DFT results

Formula, Symmetry, Case, expt., Functional, Remark, Cell volume per atom [Å^3/atom]
ferroelectric NaNO2, -, -, volume 13.83 Å³/atom (diffraction), PBEsol+D3, -, 12.9
In4BAs2Sb3, Cm, -, -, PET-OMat-S+D3(BJ) (machine-learned potential), -, 28.4
A-type Y2O3, -, -, Y2O3 (Ia-3): volume 14.89 Å³/atom (diffraction), DFT-PBE, -, 13.7
ferrite (Fe), -, -, "volume 11.64 Å³/atom (10 K, diffraction)", DFT-PBE, -, 11.3
tetragonal ordered Mg0.5Zn0.5O, #115, -2% biaxial strain in the (001) plane, -, DFT (LDA), -, 11.3
tetragonal PbSn4Te5 (lead tin telluride), #139, +3% biaxial strain in the (100) plane, -, DFT (LDA), -, 32.5
wurtzite InSb, -, -, InSb (F-43m): volume 33.98 Å³/atom (diffraction), DFT-PBE, -, 36.9
orthorhombic ordered W0.8Mo0.2, #69, -0.5% biaxial strain in the (100) plane, -, DFT-PBE, -, 16.0
trigonal GaAlNP, #156, -, -, DFT (LDA), -, 15.1
monoclinic B3N2P, #8, +1.2% uniaxial strain along [010], -, GFN1-xTB (tight binding), -, 7.9
hexagonal ZrScInC (zirconium scandium indium carbide), #187, -2% biaxial strain in the (10-10) plane, -, DFT-r2SCAN, -, 17.9
trigonal C3Si, #156, -, -, PET-MAD-S 1.6 (machine-learned potential), -, 8.0
2H-SiC, P63mc, started as wurtzite, volume 10.34 Å³/atom (diffraction), EDIP (force field), -, 10.4
Mg2LaTaN4, I-4m2, -, -, PET-OMat-S (machine-learned potential), -, 13.1
tetragonal KSrZrNbO6, #129, +0.75% biaxial strain in the (001) plane, -, DFT-PBEsol, -, 13.6
trigonal ordered Ge0.25Si0.75O2, #150, +2% biaxial strain in the (0001) plane, -, MACE-MPA-0+D3(BJ) (machine-learned potential), -, 16.8
Ti2V3MoN6, P3m1, at 5 GPa, -, GFN1-xTB (tight binding), doubtful: it relaxed to a cell whose proportions differ from the given one's by over 8%, 8.1
rhombohedral ordered YIn0.5Ga0.5O3, #146, -, -, DFT (LDA), -, 12.4
orthorhombic FeBiI (iron bismuth iodide), #31, -0.75% uniaxial strain along [001], -, PET-OMat-S (machine-learned potential), -, 24.5
Al2Cu, P-3m1, +1.5% uniaxial strain along [1-100], unstrained Al2Cu (I4/mcm): volume 14.96 Å³/atom (diffraction), EAM (force field), doubtful: it relaxed to a cell whose proportions differ from the given one's by over 8%, 13.9
monoclinic ordered Zr0.25Ti0.75O2, #3, at 10 GPa, -, rigid-ion Morse (force field), -, 10.5
orthorhombic TiTaAl6 intermetallic, #65, -, -, PET-MAD-S 1.6 (machine-learned potential), -, 15.6
triclinic NaH4N3C3O4, #2, -1% uniaxial strain along [001], "unstrained NaH4N3C3O4 (P-1): volume 9.97 Å³/atom (296 K, diffraction)", PBE+D3(BJ), -, 9.8
cubic BaZrO3, #221, at 4 GPa, BaZrO3 (Pm-3m) at ambient pressure: volume 14.73 Å³/atom (diffraction), DFT-PBE, -, 14.7
hexagonal K6ZnTe4 (potassium zinc telluride), #186, -1% biaxial strain in the (0001) plane, -, PET-MAD-S 1.6 (machine-learned potential), -, 38.5
tetragonal ordered PbSnSeTe0.5S0.5, #123, -, -, DFT-PBE, -, 29.6
M'-YTaO4, P2/c, -, volume 12.21 Å³/atom (diffraction), SevenNet-l3i5 (machine-learned potential), -, 12.7
tetragonal ordered K0.5Rb0.5H, #123, -, -, vdW-DF-C09, -, 20.3
rhombohedral Ru4CSi3, #146, -, -, MACE-MPA-0 (machine-learned potential), -, 12.7
tetragonal Co2NiIn intermetallic, #139, -, -, SevenNet-0 (machine-learned potential), -, 13.3
Sb2RuCoO6, P4mm, at 4 GPa, -, DFT (LDA), -, 11.1
monoclinic CoPtNi2Si4 (cobalt platinum nickel silicide), #6, -2% uniaxial strain along [001], -, SevenNet-l3i5 (machine-learned potential), -, 12.7